DFT results

## tetragonal BaO₂
MACE-MPA-0 (machine-learned potential) results
volume: 17.4 Å³/atom
measured: volume = 16.52 Å³/atom (diffraction)

## Ti₃SiO₈ (space group #21)
PET-MAD-S 1.6 (machine-learned potential) results
volume: 10.6 Å³/atom

## Ga5PN2As2 (space group Cm)
PET-OMat-S (machine-learned potential) results
volume: 18.1 Å³/atom

## gamma-TiCu (space group P4/nmm)
EAM (force field) results
volume: 14.9 Å³/atom
measured: volume = 14.22 Å³/atom (diffraction)

## rocksalt SnAs (space group #225)
PBE+D3(BJ) results
volume: 23.5 Å³/atom

## ordered Cd₀.₅Hg₀.₅Cl₂ (space group #12)
PET-OMat-S+D3(BJ) (machine-learned potential) results
volume: 25.7 Å³/atom

## In₃Se₂S (space group #8)
PET-OMat-S+D3(BJ) (machine-learned potential) results
volume: 28.3 Å³/atom

## ilmenite-type LiTaO₃
MACE-MPA-0 (machine-learned potential) results
volume: 11.6 Å³/atom
measured: LiTaO3 (R3c): volume = 10.56 Å³/atom (diffraction)

## Li-Rh-Ga compound Li₂RhGa (space group #216)
PBEsol results
volume: 12.9 Å³/atom
measured: volume = 13.72 Å³/atom (diffraction)

## Ti3Al (space group P63/mmc)
EAM (force field) results
volume: 17.2 Å³/atom
measured: volume = 16.72 Å³/atom (300 K, diffraction)

## Cr3Fe (space group Fm-3m)
PET-OMat-S (machine-learned potential) results
remark: not the ground state
volume: 11.5 Å³/atom

## WSeTe (space group #6)
PBE+D3(BJ) results
volume: 22.1 Å³/atom

## Co-Ni compound CoNi (space group #187)
PBEsol results
volume: 10.4 Å³/atom

## Li6Sb2Se5S (space group P1)
PBEsol results
volume: 21.7 Å³/atom

## TaMoN (tantalum molybdenum nitride) (space group #129)
PBE results
volume: 12.5 Å³/atom
measured: volume = 12.34 Å³/atom (diffraction)

## ZnCdP₂O₆ (space group #146)
PBE+D3(BJ) results
volume: 15.0 Å³/atom